According to PBE, L12 TaRh3 (Pm-3m) (remark: doubtful) has a N(E) within ~0.2 eV of E_F of 0.559 states/eV per atom.
At the PBE+D3 level, In3Ga4AlAs8 (Pm) (at the lattice parameters of In3Ga4AlP8) shows a directionally averaged hole effective mass (harmonic mean) of 0.102 mₑ.
At the r²SCAN level, Ba2Ta2O7 (Imma) (+2.25% biaxial strain in the (010) plane) shows a d_max from Ta to its first coordination shell of 2.065 Å and an out-of-plane strain normal to (010) of -2.012 %.
At the PBEsol level, Li6CdZn (R-3m) ((0001) biaxial strain, ε = -2.4%) shows a theoretical band gap of 0.00 eV.
At the vdW-DF level, ZrReS4 (P-6m2) shows a N(E) within ~0.2 eV of E_F of 0.515 states/eV per atom and a highest spin magnetic moment among all atomic sites of 0.000 Bohr magnetons.
According to PBE+U, Gd2Ir5NiC2 (P4/mbm) has a magnetization M of 1.38 μ_B/atom.
At the r²SCAN level, Mg2CdZnTe4 (Pm) shows a directionally averaged hole effective mass (harmonic mean) of 0.373 mₑ.
According to PBE, WGeSi2O8 (C2/m) (+1% uniaxial strain along [010], other dimensions held) has a ΔE vs. the undeformed cell of 1.305 meV/atom and a uniaxial stress (+ tensile, − compressive) of 4.390 GPa.
According to PET-OMat-S (machine-learned potential), Sc7InN8 (R-3m) has a formation energy of -1.68 eV/atom.
Measurements on unstrained PbTiO3 (P4mm) find a density of 7.72 g/cm³ (ceramic). Measurements on unstrained PbTiO3 (tetragonal perovskite type, P4mm) find a = 3.896, c = 4.136 Å. At the PBEsol level, tetragonal lead titanate ((001) biaxial strain, ε = +2.4%) (remark: doubtful) shows a cell length c of 4.001 Å, a density of 7.988 g/cc, a d_max from Pb to its first coordination shell of 2.831 Å and an out-of-plane strain normal to (001) of -4.522 %.
At the PBEsol level, beta-silicon nitride (P63/m) (+2.4% biaxial (0001) strain at constant perpendicular cell length) shows a mean nearest-neighbour (NN) spacing of 1.760 Å, a shortest center-to-vertex distance in the Si coordination polyhedron of 1.759 Å and a d_max from Si to its first coordination shell of 1.774 Å.
According to HSE06@PBE, CSi2N4 (P21/m) has a theoretical E_g (direct) of 3.952 eV.
According to PET-OMat-S (machine-learned potential), Li7NbO6 (R3) (+2% biaxial strain in the (0001) plane, other dimensions held) has a ΔE vs. the undeformed cell of 4.744 meV/atom and an average in-plane normal stress (+ tensile, − compressive) of 3.803 GPa.
Measurements on unstrained CdSeO3 (Pnma) find a volume of 13.43 Å³/atom (298 K, diffraction). According to PBE, cadmium selenite (Pnma) ((010) biaxial strain, ε = +2.4%) has a V/N of 14.9 A^3/atom.
According to PET-OMAD-S (machine-learned potential), 2H delafossite copper indium oxide (-3% biaxial (0001) strain at constant perpendicular cell length) has a ΔE vs. the undeformed cell of 21.06 meV/atom and an average in-plane normal stress (+ tensile, − compressive) of -8.717 GPa.
At the HSE06 level, NaTaO2S (P4/mmm) shows a theoretical E_g (direct) of 2.286 eV.
According to MACE-MPA-0 (machine-learned potential), NbMo (Pm-3m) has a polycrystalline shear modulus in the Voigt-Reuss-Hill approximation of 70.81 GPa, a Young's modulus (Voigt–Reuss–Hill average) of 194.4 GPa, a C11 of 470.3 GPa, a C12 of 146.2 GPa, a C44 of 37.58 GPa and a ν_VRH of 0.373.
According to r2SCAN+rVV10, InAlSb2 (P3m1) (+1.8% [11-20]/[0001] shear strain) has a theoretical E_g (direct) of 0.883 eV.
According to PBE, HgZnSe2 (P3m1) (P = 1 GPa) has a relative volume change of -1.968 %.
At the PBEsol level, BaB2SnO6 (R-3) shows a density of 4.817 g/cc, a mean nearest-neighbour (NN) spacing of 1.581 Å, an a of 5.031 Å, a cell length c of 17.63 Å and an average distance from the Sn site to its 6 nearest neighbors of 2.055 Å.
At the rev-vdW-DF2 level, W2Mo2S7Se (Pm) shows a V/N of 18.5 A^3/atom.
According to revPBE+D3, a nanosheet of SnSb2Te4 has an electron affinity χ of 3.93 eV.
According to r²SCAN, AlB2N2P (P3m1) has a V/N of 9.4 A^3/atom.
According to PBE+D3(BJ), CuBiSbCl (P3m1) has a m_e* of 0.30 mₑ.